Formula & Space group & Case & Theory & Result & expt. \\
\hline
La2NiMnO6 & P63/mmc & - & r2SCAN+rVV10 & net spin moment 0.0 μB per atom & La2NiMnO6 (P21/c): saturation moment per atom = 0.439 μB (polycrystal, 5 K, magnetization up to 5 T) \\
Rb$_2$NiCl$_6$ & P6$_3$mc & - & DD-r2SCANH with spin-orbit coupling & calculated band gap 2.5 eV & - \\
MnNa$_2$H$_2$O & Cmc2$_1$ & - & DFT-HSE06 & calculated direct band gap 3.50 eV & - \\
Cr2VO6 & Pna21 & transition: Curie & r2SCAN+U linear response & mean-field Curie temperature from linear-response theory 645 K; linear-response Curie–Weiss temperature Θ$_{CW}$ 570 K; width of the magnon spectrum calculated by linear response 730 meV; magnon stiffness (linear response) 226 meV Å² & - \\
Na$_2$(BF$_4$)F & I$\bar{4}$2m & - & DFT-HSE06 & calculated band gap 7.0 eV & - \\
Nd$_3$FeO$_6$ & Cmc2$_1$ & - & r2SCAN+U fit to orders & spin-wave bandwidth (total-energy mapping method) 3 meV; Curie–Weiss temperature Θ$_{CW}$ from exchange parameters fitted to magnetic orderings 18 K; spin-wave stiffness D from energy mapping 7 meV Å² & - \\
CuBe$_3$S$_4$ & P$\bar{4}$m2 & - & r2SCANh & volume per atom 15 Å3/atom & - \\
AgCoF3 & R-3c & - & r2SCAN+U & calculated density 5.92 g/cm3 & - \\
Zr3N2Se2Br2 & P-3m1 & - & DD-r2SCANH with spin-orbit coupling & lowest direct band-to-band transition energy minus band gap in DD-r2SCANH 0.94 eV & - \\
TlAlSiTe$_4$ & P2 & - & HSEsol & volume per atom 34 Å3/atom & - \\
YbBe$_2$N$_2$ & Fddd & - & DFT-PBE & ΔH$_f$ -0.9 eV atom⁻¹ & - \\
MnCrBr4 & P21212 & - & r2SCAN+U+rVV10 & net spin moment 0.0 μB per atom & - \\
Ca$_2$LaGa & I4/mmm & - & DFT-r2SCAN & calculated density 3.88 g/cm3; energy above the convex hull of competing phases 252 meV atom⁻¹; atomization energy per atom 2.83 eV atom⁻¹; density of states at the Fermi level 0.46 per eV per atom & - \\
orthorhombic RuB$_2$ & - & - & DFT-PBE & ΔH$_f$ -0.3 eV atom⁻¹ & - \\
NiRhO(PO$_4$) & C2/c & - & r2SCAN+U & maximum on-site magnetic moment 1.69 μ_B; volume magnetization μ$_{0M}$ 0.00 T; energy by which FM order is favored over the best competing order -7 meV per magnetic atom & - \\
Th2IrPt3Ge4 & P4mm & - & DFT-r2SCAN & net spin moment 0.0 μB per atom & - \\
Pd$_5$CuBi$_4$ & Pmm2 & nonmagnetic calculation & DFT-r2SCAN & bulk modulus K 104 GPa & - \\
OsP3 & P-1 & - & DFT-r2SCAN & net spin moment 0.0 μB per atom & - \\
KAg$_4$AsO$_4$ & F$\bar{4}$3m & - & DFT-r2SCAN & volume per atom 17 Å3/atom & - \\
NaSnP & P6$_3$mc & - & DFT-HSE06 & calculated band gap 1.0 eV & band gap = 0.95 eV (powder, diffuse reflectance) \\
KCuS & Pnma & - & DFT-PBE & net spin moment 0.0 μB per atom & - \\
Tl2HgSiSe4 & I-42m & - & r2SCAN+rVV10 & net spin moment 0.0 μB per atom & - \\
AuCs$_3$Te & Cmc2$_1$ & - & DFT-PBE & ΔH$_f$ -0.7 eV atom⁻¹ & - \\
C$_6$H$_4$O$_4$S$_2$ & P1 & - & r2SCAN+D4 & volume per atom 12 Å3/atom & - \\